HSE run on tetragonal Al₃Rh₂Nb (P4/mmm, no. 123) finished: ΔE_f = -1.03 eV atom⁻¹
PET-OMAD-S+D3(BJ) (machine-learned potential) run on BaSr2CaTe4 (P2/m), -0.5% biaxial strain in the (100) plane finished: volume = 34.5 Å3/atom
r²SCAN run on monoclinic ordered Rb₀.₅K₀.₅TlAu₂Te₂ (C2/m, no. 12) finished: volume = 31.5 Å3/atom
SevenNet-0 (machine-learned potential) run on tetragonal SbSO (I4/mmm, no. 139) (remark: without LO-TO splitting) finished: maximum zone-center phonon frequency (no LO-TO splitting) = 481 cm⁻¹
PET-OMAD-S (machine-learned potential) run on monoclinic VAuO₃ (Cm, no. 8) finished: volume = 15.8 Å3/atom
r²SCAN run on orthorhombic CaSrBaAs₂ (Cmc2₁, no. 36) finished: lowest ω_opt(Γ) (< 0 if imaginary) = 54.11 cm⁻¹, mean electronic dielectric constant ε_∞ = 7.009, zero-frequency electronic refractive index (directional average) = 2.647
r²SCAN run on kesterite-type CZTS, +3.6% biaxial strain parallel to (001) finished: volume = 20.3 Å3/atom [observed: unstrained Cu2ZnSnS4 (I-4): volume = 20.02 Å³/atom (293 K, diffraction)]
rVV10 run on rhombohedral Mo₃Te₅Se (R3, no. 146) finished: volume = 26.1 Å3/atom
r2SCAN+D3(BJ) run on orthorhombic SnGaSr₂ (Amm2, no. 38) finished: theoretical electronic band gap = 0.00 eV
HSE run on tetragonal Ir₂Mg₂P (P4/mbm, no. 127) finished: theoretical electronic band gap = 0.00 eV
r2SCAN+rVV10 run on orthorhombic MgGeZn₂O₄ (Pmm2, no. 25) finished: ΔE_f = -1.74 eV atom⁻¹
mBEEF run on orthorhombic copper germanium selenide (remark: doubtful: it includes the strain energy of another functional's geometry) finished: ΔE_f = -0.23 eV atom⁻¹ [observed: formation enthalpy = -174.5 kJ/mol, or -0.3014 eV/atom (298 K, EMF)]
r²SCAN run on orthorhombic Cd₅MgTe₆ (C222, no. 21), shear strain of +4.5% between the [010] and [001] directions finished: theoretical lowest direct band-gap energy E_dir = 1.323 eV
GGA-PBEsol run on monoclinic ZrLuBa₂O₆ (C2/m, no. 12) finished: bulk modulus B = 127 GPa
HSE run on tetragonal ordered Mg₀.₂₅Zn₀.₂₅Cd₀.₂₅Hg₀.₂₅Se (I4̄, no. 82) finished: ΔE_f = -0.83 eV atom⁻¹
rVV10 run on Nb3VO10 (Pm) finished: volume = 12.7 Å3/atom
LDA run on orthorhombic AlMg₂Si (Amm2, no. 38) finished: ΔE_f = -0.02 eV atom⁻¹
LDA run on tetragonal AuZr (P4/nmm, no. 129) finished: density of states within about 0.2 eV of the Fermi energy = 0.520 states/eV per atom, Fermi velocity averaged over the Fermi surface = 5.180 10⁵ m/s
HSE run on tetragonal ordered AgIn₀.₅Ga₀.₅S₂ (I4̄2m, no. 121) finished: theoretical electronic band gap = 1.56 eV
HSE run on monoclinic NbTlO₄ (P2/c, no. 13) finished: ΔE_f = -1.87 eV atom⁻¹
HSE run on orthorhombic AlBP₂ (Pmn2₁, no. 31) finished: ΔE_f = -0.36 eV atom⁻¹
GGA-PBEsol run on tetragonal GaRu₈ (I4/mmm, no. 139), using the Cu₈Ga cell parameters finished: lowest ω_opt(Γ) (< 0 if imaginary) = 192.3 cm⁻¹
HSE06+D3(BJ) run on triclinic C₆H₄ClNO₂ (P1, no. 1) (remark: without LO-TO splitting) finished: maximum zone-center phonon frequency (no LO-TO splitting) = 3249 cm⁻¹
GGA-PBEsol run on BeCdZn2S4 (R3m) finished: Debye temperature from elastic constants = 339.1 K
r²SCAN run on trigonal Hg₃Cd₂ZnTe₆ (P3m1, no. 156) finished: volume = 34.2 Å3/atom
HSEsol run on Na2LiP (P63/mmc) finished: theoretical electronic band gap = 1.49 eV
GGA-PBEsol run on beta-nickel monoaluminide (remark: without LO-TO splitting) finished: maximum zone-center phonon frequency (no LO-TO splitting) = 303 cm⁻¹
r2SCAN+rVV10 run on orthorhombic thallium chloride (Cmcm, no. 63) finished: Γ-point frequency of the computational cell's topmost phonon branch = 124.5 cm⁻¹
r²SCAN run on tetragonal RuNb₂ (I4/mcm, no. 140) finished: volume = 17.2 Å3/atom
MS1 run on orthorhombic ordered PbGe₀.₅Si₀.₅ (I2₁2₁2₁, no. 24) (remark: doubtful: it includes the strain energy of another functional's geometry) finished: ΔE_f = 0.31 eV atom⁻¹
HSE run on rhombohedral ordered Mg₀.₅Hg₀.₅O (R3̄m, no. 166), P = 4 GPa finished: theoretical lowest direct band-gap energy E_dir = 3.633 eV
HISS run on rhombohedral barium hexafluorosilicate (R3̄m, no. 166), +3% [0001] uniaxial strain, lateral dimensions fixed (remark: without LO-TO splitting) finished: maximum zone-center phonon frequency (no LO-TO splitting) = 728 cm⁻¹